Computed values

Calculations on B19 IrW (+2.4% uniaxial strain along [001]) with r2SCAN yield an average volume per atom of 15.1 Å^3/atom. As measured, unstrained IrW (Pmma) has a volume of 14.78 Å³/atom (diffraction). With PBEsol, we obtain for Fe$_3$Ta$_2$Zr in P4/mmm, #123 a lowest q = 0 optical phonon frequency ν$_{opt}$ (minus sign if imaginary) of 69.69 cm-1.